In₃Te₄ [R3̄m] (+1.5% strain applied along the [11̄00] axis) was studied in r²SCAN+D3(BJ), where its cell volume per atom equals 31.2 Å³ per atom.
Within hybrid DFT (HSE06), SmIr₂Si₂ [I4/mmm] is found to have a cell volume per atom of 17.2 Å³ per atom.
Within hybrid DFT (HSE06), Hf₂Nb₂Ga [I4/mmm] is found to have a cell volume per atom of 19.0 Å³ per atom.
Experiment gives unstrained Ca3SnO (Pm-3m) a volume of 22.59 Å³/atom (diffraction). Within optB88-vdW, antiperovskite Ca₃SnO (-0.75% isotropic strain within the (111) plane) is found to have a cell volume per atom of 21.9 Å³ per atom.
Ge₂Si [P3̄m1] (-0.75% isotropic strain within the (0001) plane) was studied in DFT (PBEsol), where its cell volume per atom equals 21.5 Å³ per atom.
SrSiP [P4/nmm] was studied in DFT (PBEsol), where its cell volume per atom equals 24.4 Å³ per atom.
Within DFT (PBEsol), Mn₂SnSe₄ [Cmmm] is found to have a cell volume per atom of 21.4 Å³ per atom.
TaIrRhZn [I-4m2] (+0.75% uniaxial strain along [001]) was studied in PET-OMat-S (machine-learned potential), where its cell volume per atom equals 15.0 Å³ per atom.